Computed values

r²SCAN predicts that MgRhPdSn in F-43m has a volume of 16.1 Å³/atom. r²SCAN predicts that cubic Cr1 Ga1 Ru2 in Fm-3m, No. 225 has a volume of 13.2 Å³/atom. r2SCAN+rVV10 gives monoclinic Ge1 Na2 Se3 in P2_1/c, No. 14 a volume of 25.9 Å³/atom. r²SCAN predicts that orthorhombic Co3 Ga9 Tb2 in Cmcm, No. 63 has a volume of 15.4 Å³/atom. r2SCAN+rVV10 gives orthorhombic Ce1 K1 Te3 Zn1 in Cmcm, No. 63 a volume of 34.2 Å³/atom. r²SCAN gives orthorhombic Ir1 Ni1 Rh1 Sc1 in Pmmm, No. 47 a volume of 14.1 Å³/atom. r²SCAN predicts that monoclinic P2 Pd7 Sn2 Sr1 in C2/m, No. 12 has a volume of 18.9 Å³/atom. r2SCAN+rVV10 gives Bi2S3 in R-3c a volume of 27.4 Å³/atom. In the lab, Bi2S3 (Pnma) shows a volume of 24.91 Å³/atom (diffraction).